HSE06 hybrid DFT run on Al2B3P4As [R3m] finished: computed smallest direct gap = 2.214 eV, hole mass (harmonic mean over directions) = 0.392 m_e
HSE06 hybrid DFT run on Li2Be2PBi [P4mm] finished: computed smallest direct gap = 1.138 eV
PET-OMAD-S (machine-learned potential) run on Ga6P4AsSb [P3m1] finished: elastic constant C44 = 32.60 GPa, Poisson's ratio (Hill average) = 0.267, Vickers hardness (empirical estimate) = 5.700 GPa, longitudinal speed of sound in a polycrystal = 5.027 km/s, transverse speed of sound in a polycrystal = 2.835 km/s, elastic Debye temperature = 336.3 K
GW (G0W0 from HSE06) run on SrZn2TeO6 [R-3] finished: computed band gap = 5.3 eV
PBEsol+DMFT run on LiVSeS2 [Cm] finished: largest lasting moment of a d shell in the paramagnet = 0.000 μB, largest instantaneous moment of a d shell = 1.721 μB
r2SCAN meta-GGA run on NiGe2 [Pnnm] finished: density = 7.362 g/cm³, mean distance to the nearest neighbour = 2.388 Å, lattice constant a = 5.689 Å, lattice constant b = 5.785 Å, lattice constant c = 2.796 Å, mean distance from the Ni site to its 6 nearest neighbours = 2.396 Å
r2SCAN meta-GGA run on PbGeTe4 [I422] finished: lattice constant a = 6.918 Å, lattice constant c = 7.852 Å, density = 6.983 g/cm³, mean distance to the nearest neighbour = 2.958 Å, shortest distance from Te to its first shell of neighbours = 2.782 Å, longest distance from Te to its first shell of neighbours = 2.782 Å
DFT (PBEsol) run on PbWF6 [R-3] finished: elastic constant C33 = 24.42 GPa, elastic constant C44 = 14.43 GPa, Poisson's ratio (Hill average) = 0.207, longitudinal speed of sound in a polycrystal = 1.452 km/s, transverse speed of sound in a polycrystal = 0.883 km/s, elastic Debye temperature = 111.2 K
EAM (force field) run on AlMo5 [Cmmm] finished: shear modulus (Hill average) = 91.46 GPa, Young's modulus (Hill average) = 237.8 GPa, Poisson's ratio (Hill average) = 0.300, longitudinal speed of sound in a polycrystal = 6.030 km/s, transverse speed of sound in a polycrystal = 3.221 km/s, elastic Debye temperature = 425.9 K
PET-OMat-S+D3(BJ) (machine-learned potential) run on orthorhombic SiS2 [Ibam] finished: volume = 24 Å³/atom; vs lab value: volume = 24.96 Å³/atom (diffraction)
PET-OMat-S (machine-learned potential) run on TaW2MoSi8 [Cmmm] finished: lowest optical phonon at the zone centre (negative if imaginary) = 130.8 cm⁻¹
HSE06 hybrid DFT run on BaSr2CaSe4 [Cmmm] finished: highest zone-centre vibration of the computed cell = 195.9 cm⁻¹, energy of mixing from Ba3CaSe4 and Sr3CaSe4 in the Cmmm structure = -2.443 meV/atom